{"formula": "B2 AlRh", "sg": "Pm-3m", "case": "on the lattice of MnRh", "xc": "PET-OMat-S (machine-learned potential)", "bulk modulus B [GPa]": 166}
{"formula": "CsAu₃SbCl", "sg": "P3m1", "xc": "PET-MAD-S 1.6+D3(BJ) (machine-learned potential)", "remark": "doubtful: it relaxed to a cell whose proportions differ from the given one's by over 8%", "lowest q = 0 optical phonon frequency ν_opt (minus sign if imaginary) [cm-1]": 25.42}
{"formula": "SrTiO₃", "sg": "P4mm", "case": "at 5 GPa", "xc": "DFT (PBEsol)", "ε_∞ (isotropic average)": 6.334, "n_∞ (orientational average)": 2.517, "birefringence (n_e − n_o)": 0.000, "measured": "SrTiO3 (cubic perovskite, Pm-3m) at ambient pressure: electronic permittivity 5.1 (single crystal, ellipsometry), refractive index 2.38 (at 633 nm, 298 K); SrTiO3 (phase not stated) at ambient pressure: size of the birefringence 0.001 (single crystal, 99% 18O-substituted, ferroelectric, approximate low-temperature maximum, zero field, rotating analyzer)"}
{"formula": "LaNbO₄", "sg": "P-4m2", "xc": "MACE-MPA-0 (machine-learned potential)", "volume [Å^3/atom]": 12.8, "measured": "LaNbO4 (C2/c): volume 13.85 Å³/atom (diffraction)"}
{"formula": "HfWN₂", "sg": "P-6m2", "xc": "PET-OMat-S (machine-learned potential)", "lowest q = 0 optical phonon frequency ν_opt (minus sign if imaginary) [cm-1]": 126.7}
{"formula": "NaAgLi₂H₈N₄", "sg": "C2", "xc": "vdW-DF2", "harmonic average of the effective mass of holes over crystal directions [m_e]": 1.775}
{"formula": "HfVO₄", "sg": "P-4m2", "xc": "mBJ", "harmonic average of the effective mass of holes over crystal directions [m_e]": 2.829, "highest spin magnetic moment among all atomic sites [μB]": 0.884}
{"formula": "Ge₃Si", "sg": "P-6m2", "xc": "DFT (r2SCAN)", "lowest q = 0 optical phonon frequency ν_opt (minus sign if imaginary) [cm-1]": 55.20}